{"formula": "Cd8S4TeSe3", "sg": "P3m1", "xc": "Stillinger-Weber (force field)", "bulk modulus [GPa]": 56}
{"formula": "Nb", "case": "slab model of the (110) surface, thickness ≈ 12 Å, Fe substituted for the outermost Nb", "xc": "GGA-PBE", "total magnetic moment per atom [μB per atom]": 0.9}
{"formula": "InGa2P3", "sg": "Imm2", "case": "Si substituting for P (next to 2 Ga and 2 In), under -1% of biaxial strain in the (001) plane (on the ordered crystal's own axes), 6.67% Si", "xc": "GGA-PBEsol", "a [Å]": 3.897, "lattice parameter b [Å]": 11.71, "lattice parameter c [Å]": 5.680, "average of the 4 shortest interatomic distances from the doping site [Å]": 2.440, "ΔV/V (per-atom volumes) [%]": 0.570}
{"formula": "R8 Ge", "case": "substitutional As impurity (site 1 of 2), 1 out of 32", "xc": "GGA-PBE", "a [Å]": 10.05, "lattice parameter c [Å]": 5.974, "average of the 4 shortest interatomic distances from the doping site [Å]": 2.575, "ΔV/V (per-atom volumes) [%]": 0.708}
{"formula": "Ge2SiP3", "sg": "Cm", "xc": "r2SCAN+rVV10", "average electron effective mass [m_e]": 0.28}
{"formula": "ordered Mg0.5Zn0.5O", "sg": "Pmn21", "xc": "GGA-PBEsol", "a [Å]": 3.268, "lattice parameter b [Å]": 5.607, "lattice parameter c [Å]": 5.175}
{"formula": "HfS3", "sg": "P21/m", "case": "2D form, thickness 1 layer", "xc": "PBE+D3(BJ)", "hole effective mass mh* harmonically averaged over directions [m_e]": 0.469}
{"formula": "GaN", "sg": "P63mc", "case": "neutral Ga vacancy, under +4.5% of biaxial strain in the (0001) plane, 36-atom cell, N-rich", "xc": "DFT-LDA", "remark": "doubtful: it includes the strain energy of another functional's geometry", "defect formation enthalpy ΔHf [eV]": 6.3}
{"formula": "CsRbSnCl6", "sg": "F-43m", "xc": "GGA-PBE", "density [g/cm^3]": 3.099, "mean nearest-neighbor separation [Å]": 2.754, "a [Å]": 10.56, "mean nearest-neighbour (NN) separation for chlorine [Å]": 2.473}
{"formula": "Mg3ICl5", "sg": "P31m", "case": "2D form, thickness 1 layer", "xc": "r2SCAN+rVV10", "IP [eV]": 7.5}
{"formula": "molybdomenite (PbSeO3)", "case": "2D form, thickness 1 layer", "xc": "rVV10", "electron affinity (EA) [eV]": 2.6}
{"formula": "Ru2CoSn (110)", "sg": "Fm-3m", "case": "film 6.5 angstroms in thickness", "xc": "GGA-PBE", "remark": "doubtful: it includes the strain energy of another functional's geometry", "surface formation energy [J m-2]": 1.6}
{"formula": "W2S3Se", "sg": "Pm", "case": "sheet, 1 layer", "xc": "DFT-LDA", "remark": "doubtful", "electron affinity (EA) [eV]": 4.2}
{"formula": "Zr3TaC4", "sg": "Pm-3m", "xc": "LAK", "remark": "doubtful: it includes the strain energy of another functional's geometry", "mixing enthalpy with respect to Fm-3m TaC and Fm-3m ZrC [meV atom⁻¹]": -15.62}
{"formula": "TaMo4", "sg": "Fmmm", "xc": "EAM (force field)", "atomic volume [Å^3/atom]": 16}
{"formula": "ScIn2AlO6", "sg": "R3", "case": "neutral Li at an interstitial site, 40-site supercell, all Δμ = 0 relative to the elemental phases", "xc": "MACE-MPA-0 (machine-learned potential)", "defect formation enthalpy ΔHf [eV]": -0.9}
{"formula": "IrTe2", "sg": "P-3m1", "case": "(10-11) surface, 8.6 Å film", "xc": "DFT-LDA", "mean density of states in a window of roughly ±0.2 eV centred on EF [states/eV per atom]": 0.652}
{"formula": "Ag2InAlSe4", "sg": "I-4", "case": "(100) surface, 9.0 Å film", "xc": "MACE-MPA-0 (machine-learned potential)", "surface formation energy [J m-2]": 0.5}
{"formula": "γ-InSe", "case": "2D form, 2 layers thick", "xc": "PBE+D3", "electron affinity (EA) [eV]": 4.6, "experiment": "InSe (layered, R3m): electron affinity = 4.45 eV (few layers)"}
{"formula": "Ta2N", "sg": "P-31m", "case": "(10-10) surface, 13.7 Å film", "xc": "CHGNet 0.3.0 (machine-learned potential)", "surface formation energy [J m-2]": 1.6}
{"formula": "HfN", "sg": "P63/mmc", "case": "substitutional Zr impurity at the Hf site, 25% Zr doping, -3% biaxial strain in the (0001) plane", "xc": "PW91", "mean density of states in a window of roughly ±0.4 eV centred on EF [states/eV per atom]": 0.293}
{"formula": "TiSe", "sg": "Pnma", "xc": "GGA-PBEsol", "remark": "doubtful: the cells may differ in a second way, such as a distortion that only some of them made, so their differences needn't come from the stated change", "mean nearest-neighbor separation [Å]": 2.513, "separation of the closest pair of atoms [Å]": 2.513}
{"formula": "Ba2Ca5 (100)", "sg": "C2/m", "case": "film 13.1 angstroms in thickness", "xc": "DFT-LDA", "mean density of states in a window of roughly ±0.2 eV centred on EF [states/eV per atom]": 1.279}
{"formula": "Al2GeSiO7", "sg": "Cm", "case": "(010) surface, 7.8 Å film", "xc": "MACE-MPA-0+D3(BJ) (machine-learned potential)", "surface formation energy [J m-2]": 1.8}